Calculated properties

SnGeSi$_2$O$_8$ [Imm2], -1% biaxial strain in the (010) plane / DFT (LDA) / harmonic average of the effective mass of holes over crystal directions: 1.309 m0
beta-sodium disulfide [P6$_3$/mmc], at 6 GPa / optB88-vdW / V/N: 19.2 Å^3/atom [observed: NaS (R-3m) at ambient pressure: volume 26.23 Å³/atom (diffraction)]